* chlorogermane (Cmc2₁), at 4 GPa: GLLB-SC (remark: doubtful) orientationally averaged effective hole mass (harmonic average) 1.096 m_e
* Ta₃TiC₂Si₂ (P3m1): HSEsol theoretical energy gap 0.0 eV
* K₂NaZnF₆ (I4/m): GGA-PBEsol length of lattice vector a 5.848 Å, lattice parameter c 8.331 Å, density 3.270 g cm⁻³, mean nearest-neighbour distance 2.138 Å
* Cr₂Pd₃Pt₅ (Pm), spins alternating (001) planes: r²SCAN+rVV10 atomic volume 15 Å³ per atom
* In₄AlPSb₄ (Imm2): PET-OMAD-S (machine-learned potential) lowest ω_opt(Γ) (< 0 if imaginary) 30.33 1/cm
* Mg₃HgZn₄Se₈ (P3m1), -2% biaxial strain in the (0001) plane: HSE length of lattice vector a 4.052 Å, lattice parameter c 27.50 Å, density 4.955 g cm⁻³, mean nearest-neighbour distance 2.491 Å, shortest bond length from Zn to its first coordination sphere 2.462 Å, d_max from Zn to its first coordination shell 2.483 Å
* GeSe₃ (P2₁/m), +1.6% biaxial strain in the (001) plane: HSEsol theoretical smallest direct gap 0.537 eV
* Mn₂Fe₃Pt₂Ni (Pmm2): SevenNet-0 (machine-learned potential) (remark: not the ground state; doubtful: it relaxed to a cell whose proportions differ from the given one's by over 8%) atomic volume 13 Å³ per atom
* ScAuAg (P4/mmm): GGA-PBEsol bulk modulus B 122 GPa
* Zr₄P₃O (Cmmm), +3.6% shear strain between [001] and [010]: GGA-PBEsol electronic DOS in a window of about ±0.2 eV centered on the Fermi energy 0.514 states/eV per atom, strain-induced change in total energy 3.250 meV per atom, shearing stress 1.796 GPa
* BaMg₂Si₂O₇ (C2/c), +2% uniaxial strain along [100], other dimensions held: DD-r²SCANH theoretical energy gap 8.5 eV
* CuFeBr₂I₂ (P1), +2% biaxial strain in the (001) plane: HSE length of lattice vector a 6.434 Å, length of lattice vector b 6.473 Å, lattice parameter c 6.932 Å, density 3.902 g cm⁻³, mean nearest-neighbour distance 2.451 Å, shortest bond length from Cu to its first coordination sphere 2.497 Å
* Sr₂Nb₃O₈ (C2/m): MACE-MPA-0 (machine-learned potential) atomic volume 15 Å³ per atom
* Hf₆Co₄Cu₅Au (Amm2), at 12 GPa: HSE theoretical energy gap 0.0 eV
* SrTe₃ (P4̄2₁m), at 0.5 GPa: WC theoretical energy gap 0.6 eV
* PdNi₇Ge₄ (P3̄m1): SevenNet-0 (machine-learned potential) (remark: without LO-TO splitting) highest Γ-point phonon frequency 257 1/cm
* Ca₃GeO₅ (P4̄3m), on the lattice of Sr3GeO5: AM05 (remark: doubtful) orientationally averaged effective hole mass (harmonic average) 2.432 m_e
* RhAs (Pnma), -1.6% uniaxial strain along [001]: r²SCAN atomic volume 16 Å³ per atom [measured: unstrained RhAs (Pnma): volume 15.09 Å³/atom (diffraction)]
* monoclinic Ba₂BiTaO₆: CAM-B3LYP theoretical energy gap 6.4 eV [measured: Ba2BiTaO6 (R-3): band gap 3.2 eV (film, 40 nm, optical absorption)]
* BaCaZn₂Sn₂ (Imm2): GGA-PBEsol atomic volume 28 Å³ per atom
* Sc₂MnTeO₈ (Cmmm), spins ferromagnetic: r²SCAN lowest photon energy hν with α ≥ 10 μm⁻¹ 2.969 eV, RI at 589 nm 2.590, extinction coefficient κ (λ = 589 nm) 0.127, RI at 193 nm 2.126
* NaLi₂AcP₂ (P3̄m1), +0.8% uniaxial strain along [0001]: HSE length of lattice vector a 4.384 Å, lattice parameter c 7.282 Å, density 4.464 g cm⁻³, mean nearest-neighbour distance 2.733 Å, shortest bond length from P to its first coordination sphere 2.625 Å, d_max from P to its first coordination shell 3.157 Å
* Cs₂N₃Cl (P4/mbm): r²SCAN (remark: doubtful) orientationally averaged effective hole mass (harmonic average) 2.765 m_e
* NbOI2 (C2/m): DD-r²SCANH theoretical energy gap 1.7 eV [measured: NbOI2 (C2): optical gap 1.74 eV (nanostructure, 100 nm, optical absorption)]